First-principles data

PBE+U gives K2PdNi3O6 (C2/m) a net magnetic moment of 0.2 μB per atom.
LDA gives MnNBr (P-6m2) (remark: not the ground state) a net magnetic moment of 1.3 μB per atom.
PBEsol predicts that Y2MnCoO6 (P-6m2) (remark: not the ground state) has a net magnetic moment of 0.6 μB per atom.
PBE gives Ru5Co (P-6m2) (at the lattice parameters of Ru5Ir) a net magnetic moment of 0.2 μB per atom.
In the lab, Fe2AlB2 (Cmmm) shows a saturation moment per atom of 0.5 μB (orthorhombic AlFe2B2 type, powder, SQUID magnetometry). LDA (VWN) predicts that Fe2AlB2 (Cmmm) has a net magnetic moment of 0.5 μB per atom.
LDA gives cobalt(II) iodide (CoI2) (P-3m1) a net magnetic moment of 0.3 μB per atom.
r2SCAN+rVV10 gives WVS2Se2 (P-6m2) a net magnetic moment of 0.2 μB per atom.
PBEsol gives FeGa2Se4 (I-42m) a net magnetic moment of 0.0 μB per atom.
PBEsol predicts that AgCrS2 (R-3m) has a net magnetic moment of 0.0 μB per atom.
When Ni (fcc, Fm-3m) is measured, the saturation moment per atom is 0.6 μB. PBEsol predicts that Ni (Fm-3m) (spins ferromagnetic) has a net magnetic moment of 0.6 μB per atom.
PBEsol gives MoCo2 (Fd-3m) (+1.5% uniaxial strain along [001]) a net magnetic moment of 0.5 μB per atom.
r2SCAN gives Y2FeO4 (Pbca) a net magnetic moment of 0.0 μB per atom.
LDA predicts that PbVO2Se (P4/mmm) has a net magnetic moment of 0.2 μB per atom.
PBE gives VMoN2 (P4/mmm) a net magnetic moment of 0.1 μB per atom.
PW91 gives MnCd2ZnO4 (P3m1) a net magnetic moment of 0.6 μB per atom.
r2SCAN gives Cs2Mn2Pb2O7 (P-3m1) a net magnetic moment of 0.5 μB per atom.
LDA gives CrFePtAu (Pmm2) a net magnetic moment of 0.0 μB per atom.
HSE06 predicts that iron selenide (FeSe) (Cmme) has a net magnetic moment of 0.0 μB per atom.
PBEsol predicts that VZr2Se6 (P-3m1) has a net magnetic moment of 0.1 μB per atom.
r2SCAN gives NaMnBi (P4/nmm) ((110) biaxial strain, ε = -1.5%) a net magnetic moment of 0.0 μB per atom.
In the lab, unstrained NdMn2Si2 (ThCr2Si2 type, I4/mmm) shows a saturation moment per atom of 1.03 μB (powder, 4.2 K, at 20 kOe, Faraday method). PBEsol gives NdMn2Si2 (I4/mmm) (+2.25% strain along [110], no Poisson relaxation) a net magnetic moment of 1.3 μB per atom.
r2SCAN predicts that VSnTe4 (P2/m) has a net magnetic moment of 0.0 μB per atom.
optB88-vdW gives Y2CoAg (P4/mmm) a net magnetic moment of 0.1 μB per atom.
PBE predicts that Sn2SbVO6 (Pmm2) has a net magnetic moment of 0.1 μB per atom.